Computed values

compound & space group & system & experiment & method & remark & result \\
\hline
Ba3Zr2NbO9 & P4/mmm, #123 & - & - & SevenNet-0 (machine-learned potential) & - & heat of formation -3.11 eV atom⁻¹ \\
K2PtC2 & P-3m1, #164 & - & - & DFT (LDA) & doubtful & hole effective mass m_h* harmonically averaged over directions 0.458 mₑ \\
δ-niobium nitride & - & - & band gap = 0 eV (a metal, no gap) & DFT-r2SCAN & - & computed band gap 0.00 eV \\
lithium hexafluoromolybdate(IV) (Li2MoF6) & P42/mnm, #136 & keeping the Li2CrF6 lattice & - & DFT-PBEsol & - & average nearest-neighbor distance 1.937 Å; ⟨d⟩ from the Mo site to its 6 NNs 1.949 Å \\
ordered In0.5Al0.5P0.5Sb0.5 & Pmm2, #25 & - & - & DFT-PBE & - & incompressibility 54 GPa \\
VSe & Cmcm & at 2 GPa & - & DFT-PBE & - & highest spin magnetic moment among all atomic sites 2.005 Bohr magnetons \\
ordered MgS0.5Se0.5 & R-3m, #166 & (11-20) in-plane biaxial strain of -2.4% & - & PBEsol+D3(BJ) & - & V/N 17.8 Å3/atom \\
TaWCN & R3m, #160 & - & - & SevenNet-0 (machine-learned potential) & - & elastic constant C11 260.2 GPa; elastic constant C12 251.7 GPa; elastic constant C13 138.1 GPa; elastic constant C33 118.1 GPa; elastic constant C44 -1.83 GPa \\
WTeMoO9 & P-3m1, #164 & 100% unlike-species pairs, P-3m1 ordering & - & DFT-PBEsol & - & heat of formation -1.65 eV atom⁻¹ \\
ordered Cd0.5Hg0.5Se & P3m1, #156 & +1.5% [1-100] uniaxial strain & - & Stillinger-Weber (force field) & - & wavenumber of the lowest-lying optical phonon at the Brillouin zone centre (negative if imaginary) 58.37 cm^-1 \\
Mn4Co4CN & P4/mmm, #123 & 1.5 GPa & - & HSE03 & - & highest spin magnetic moment among all atomic sites 3.071 Bohr magnetons \\
Ru3Co2Cu & Pm, #6 & -2% [010] uniaxial strain & - & DFT-PBE & - & magnetic moment per atom 0.44 μB/atom \\
hafnium germanate (HfGeO4) & Cmmm, #65 & - & - & PBE+U & - & hole effective mass m_h* harmonically averaged over directions 1.771 mₑ; G_H 108.8 GPa; E_VRH 277.5 GPa; Voigt-Reuss-Hill Poisson ratio ν_VRH 0.275; longitudinal wave velocity of the polycrystalline aggregate 6.748 km/s \\
Li4Na2HgPb & P4/mmm, #123 & - & - & WC & - & computed band gap 0.00 eV \\
Hf4PtS8TeSe & - & sheet & - & HSE06@PBE & - & VBM depth below vacuum 5.38 eV \\
Ti8CN3 & C222, #21 & 8 GPa & - & PET-OMAD-S (machine-learned potential) & - & V/N 11.9 Å3/atom \\
SnGe2O6 & C222, #21 & - & - & DFT-PBE & - & computed direct gap E_g,dir 2.434 eV \\
MgCuF4 & Cmmm, #65 & - & - & DFT-PBEsol & - & ρ_calc 4.094 g/cc; average nearest-neighbor distance 1.978 Å; length of lattice vector a 6.470 Å; lattice constant b 6.548 Å; lattice constant c 3.137 Å; ⟨d⟩ from the Cu site to its 6 NNs 2.015 Å \\
Ca2NI & R-3m, #166 & - & - & DFT-PBEsol & - & V/N 22.0 Å3/atom \\
Zr6CoGa2 & P-62m, #189 & - & - & DFT-PBEsol & - & density of electronic states g(E) within roughly 0.2 eV on either side of the Fermi level 1.134 states/eV per atom \\
GeSi11 & Pmm2, #25 & - & - & DFT (LDA) & - & computed direct gap E_g,dir 0.534 eV \\
PtNi3Si4 & Pm & -1.5% biaxial strain in the (001) plane, other dimensions held & - & DFT-PBEsol & - & average nearest-neighbor distance 2.281 Å; minimum first-shell coordination distance d_min of Pt 2.352 Å; longest center-to-vertex distance in the Pt coordination polyhedron 2.729 Å \\
ordered Mg0.5Zn0.5O & P3m1, #156 & (0001) plane strained biaxially by +2%, remaining dimensions unchanged & Mg0.5Zn0.5O (alloy): band gap = 4.5 eV (film, metastable solid solution) & PBE0@PBE & - & computed band gap 4.00 eV \\
α-magnesium chloride & - & - & band gap = 9.2 eV & DFT-PBE & - & computed band gap 5.59 eV \\
CoPtNi2Si4 & Pm, #6 & -2% [001] uniaxial strain & - & DFT-r2SCAN & - & longest center-to-vertex distance in the Ni coordination polyhedron 2.750 Å; mean transverse normal strain 0.639 % \\
Zr2AgCu3 & P3m1, #156 & - & - & DFT-r2SCAN & - & heat of formation 0.19 eV atom⁻¹ \\
TeBr2 & P42/mnm & - & - & r2SCAN+D3(BJ) & - & hole effective mass m_h* harmonically averaged over directions 1.063 mₑ \\
Ba2YPaO6 & Fm-3m, #225 & - & - & MACE-MPA-0 (machine-learned potential) & - & incompressibility 118 GPa \\
VTaNbC3 & P-3m1, #164 & 0% unlike-species pairs, P-3m1 ordering & - & DFT-PBEsol & - & heat of formation -0.57 eV atom⁻¹ \\
CPH6F & - & ultrathin sheet & - & PBE0@PBE & - & computed band gap 6.45 eV \\
Ti2NbVSe8 & Pmmm, #47 & - & - & DFT (LDA) & - & heat of formation -0.83 eV atom⁻¹ \\
brookite titanium dioxide & Pbca, #61 & - & band gap = 3.0 eV (brookite) & DFT-PBEsol & - & computed band gap 2.31 eV \\